Computed values

Na$_2$AcYTe$_4$ in #10 was studied in MS0, where its volume equals 34.3 Å3/atom.

Within MS-B86bl, AlN in F-43m (+1.5% uniaxial strain along [001]) is found to have a volume of 10.7 Å3/atom. In experiments on unstrained AlN (P63mc), the volume is 10.43 Å³/atom (diffraction).

Te$_2$O$_2$I$_7$Br in #1 was studied in r²SCAN+rVV10, where its volume equals 37.5 Å3/atom.

Cd$_3$HgS$_2$Te$_2$ in #156 was studied in PET-OMat-S (machine-learned potential), where its volume equals 31.2 Å3/atom.

Within rev-vdW-DF2, HfSn2Te6 in P-3m1 is found to have a volume of 32.6 Å3/atom.

Within DFT (PBEsol), Cu$_3$In$_2$ScO$_6$ in #12 is found to have a volume of 13.3 Å3/atom.

Ta$_4$RuCo in #97 was studied in DFT (PBEsol), where its volume equals 16.0 Å3/atom.

Pb3Sn2Se2Te3 in R3m was studied in MACE-MPA-0 (machine-learned potential), where its volume equals 32.3 Å3/atom.

Zn2Y2Cu2As3P in Cm (-2% biaxial strain in the (001) plane) was studied in r2SCAN meta-GGA, where its volume equals 18.7 Å3/atom.

SnSi$_4$C in #8 was studied in r2SCAN meta-GGA, where its volume equals 18.8 Å3/atom.

BaY in P-3m1 was studied in HSE03+SOC, where its volume equals 44.4 Å3/atom.

Within HSE06 hybrid DFT, MgWPd$_6$ in #123 is found to have a volume of 14.9 Å3/atom.

Within r²SCAN+rVV10, Ga3B2P5 in Imm2 is found to have a volume of 16.4 Å3/atom.

Within r2SCAN meta-GGA, Rh$_2$ZnIn in #123 (under biaxial strain of -1% in the (110) plane) is found to have a volume of 14.7 Å3/atom.

Within DFT-LDA, Cd$_3$Hg$_2$SeTe$_4$ in #119 is found to have a volume of 31.5 Å3/atom.

CaMn$_2$P$_2$ in #139 was studied in MACE-MPA-0 (machine-learned potential), where its volume equals 14.8 Å3/atom.

Pt in Fm-3m was studied in HISS, where its volume equals 15.0 Å3/atom. Experiment gives Pt (Fm-3m) a volume of 15.09 Å³/atom (diffraction).

NiSnF$_6$ in #148 was studied in DFT (PBEsol), where its volume equals 13.0 Å3/atom. Measurements on it find a volume of 13.18 Å³/atom (diffraction).

Within r²SCAN+SOC, MgNbN$_2$ in #166 is found to have a volume of 10.4 Å3/atom.

Within PET-OMat-S (machine-learned potential), WCr$_5$ in #65 is found to have a volume of 12.4 Å3/atom.

TiRu$_7$ in #225 was studied in HSE06 hybrid DFT, where its volume equals 13.5 Å3/atom.

B2NP in P-4m2 (+1.2% biaxial strain in the (110) plane) was studied in DFT-LDA, where its volume equals 8.5 Å3/atom.

Within r2SCAN meta-GGA, Ag$_2$BiGaSe$_4$ in #82 is found to have a volume of 28.3 Å3/atom.

Within DFT (PBEsol), CuAl$_3$ in #223 is found to have a volume of 14.9 Å3/atom.